Simulation summary

r²SCAN gives tetragonal copper gallium oxide (CuGaO2) (space group I-42d) a volume per atom of 11.8 A^3/atom. When CuGaO2 (R-3m) is measured, the volume is 11.32 Å³/atom (diffraction). PET-MAD-S 1.6 (machine-learned potential) gives Sc6PdAuIn4 (space group I4/mmm) a formation energy per atom of -0.65 eV per atom. HSE06 predicts that tetragonal Ni4Cr (space group I4/m) has an average DOS within approximately ±0.4 eV of the Fermi level of 0.650 states/eV per atom. HSE06 predicts that orthorhombic CdGePAs (space group I212121) has a calculated direct gap Eg,dir of 1.087 eV. r²SCAN predicts that tetragonal Ti2Hf2O (space group P4/mmm) (+1% uniaxial deformation along [110]) has a lowest zone-center optical phonon frequency (negative if imaginary) of 133.4 cm⁻¹. r²SCAN predicts that rhombohedral AlLuB2O6 (space group R-3) has a volume per atom of 9.5 A^3/atom. LDA gives rhombohedral Pb3GeS4 (space group R-3m) a volume per atom of 23.8 A^3/atom. MACE-MPA-0 (machine-learned potential) predicts that tetragonal NiIrYP2 (space group I-4m2) has a formation energy per atom of -0.89 eV per atom. MS-B86bl gives trigonal WMoZrO8 (space group P3m1) a calculated energy gap of 3.62 eV. PBEsol predicts that MgO2 (space group Pa-3) (-1.5% uniaxial strain along [001]) has a lowest zone-center optical phonon frequency (negative if imaginary) of 215.0 cm⁻¹. r2SCAN+D3(BJ) predicts that ZnAlCl4 (space group P-1) has a formation energy per atom of -1.54 eV per atom. PET-OMat-S+D3(BJ) (machine-learned potential) gives orthorhombic AuS2I (space group C2221) a formation energy per atom of -0.15 eV per atom. MVS gives cubic Ga4Mn (space group Im-3m) an average DOS within approximately ±0.4 eV of the Fermi level of 0.243 states/eV per atom and a maximum site-projected spin moment of 2.317 Bohr magnetons. Experiment gives Ga4Mn (Im-3m) an ordered moment of 0.8 μB (for Mn, at 1.5 K, by neutron powder diffraction, on a polycrystal). SCAN predicts that cubic NiBa2SbO6 (space group Fm-3m) (remark: doubtful: it includes the strain energy of another functional's geometry) has a formation energy per atom of -2.15 eV per atom. PBEsol gives orthorhombic Zr8SeS3 (space group Imm2) a volume per atom of 20.1 A^3/atom. LDA gives tetragonal Ca4CsAs3 (space group P4/mmm) (remark: doubtful: it includes the strain energy of another functional's geometry) a formation energy per atom of -0.93 eV per atom. PBEsol gives orthorhombic indium arsenate (InAsO4) (space group Cmmm) (remark: without LO-TO splitting) a maximum zone-center phonon frequency (no LO-TO splitting) of 766 cm⁻¹. OFR2 gives tetragonal tungsten diselenide (WSe2) (space group P42/mnm) a calculated energy gap of 0.00 eV. As measured, WSe2 (phase not stated) has a band gap of 1.2 eV (multilayer, approximate). HSE06 predicts that tetragonal In4AgNi (space group P4/mmm) (at a pressure of 6 GPa) has a volume per atom of 20.3 A^3/atom. vdW-DF2 gives orthorhombic InZr2Mg (space group Fmmm) an average DOS within approximately ±0.4 eV of the Fermi level of 0.976 states/eV per atom. LDA gives cubic InLa7 (space group Fm-3m) an average DOS within approximately ±0.2 eV of the Fermi level of 1.279 states/eV per atom. PBEsol gives RuB2 (space group Pmmn) (+1.5% shear strain between [001] and [100]) (remark: without LO-TO splitting) a maximum zone-center phonon frequency (no LO-TO splitting) of 836 cm⁻¹. PET-MAD-S 1.6 (machine-learned potential) predicts that orthorhombic AgLi5H4At2 (space group C222) has a formation energy per atom of -0.49 eV per atom. HSE06 predicts that orthorhombic zinc germanate (Zn2GeO4) (space group Imma) has a calculated direct gap Eg,dir of 3.100 eV. When Zn2GeO4 (R-3) is measured, the band gap is 4.68 eV. PBEsol+DMFT gives MnCo2Al (space group Fm-3m) (+1.2% biaxial strain in the (111) plane) a largest local d moment surviving at long times in the paramagnet of 3.272 Bohr magnetons and a maximum instantaneous local moment of a d shell of 3.489 Bohr magnetons. SevenNet-l3i5 (machine-learned potential) predicts that KIrSe2 (space group P-3m1) has a B0 of 58 GPa. evGW@r2SCAN gives triclinic SnCu2BeSeS3 (space group P1) a calculated energy gap of 1.50 eV. HSE06 predicts that Mg4AuGa (space group I422) has a volume per atom of 20.3 A^3/atom. HSE06 gives monoclinic niobium diphosphide (NbP2) (space group C2/m) (biaxial ε∥ = -1%, (001) plane) a calculated energy gap of 0.00 eV. HSE06 predicts that monoclinic magnesium antimonate (MgSb2O6) (space group C2/m) (remark: without LO-TO splitting) has a maximum zone-center phonon frequency (no LO-TO splitting) of 820 cm⁻¹. r2SCAN+D3(BJ) predicts that monoclinic TiHf2Se4S2 (space group C2/m) has an average distance from S to its 3 nearest neighbors of 2.491 angstrom and an average distance from Se to its 3 nearest neighbors of 2.634 angstrom. HSE06 predicts that tetragonal yttrium disilicide has a calculated energy gap of 0.00 eV. In experiments on YSi2 (phase not stated), the band gap is 0 eV (metallic, no gap).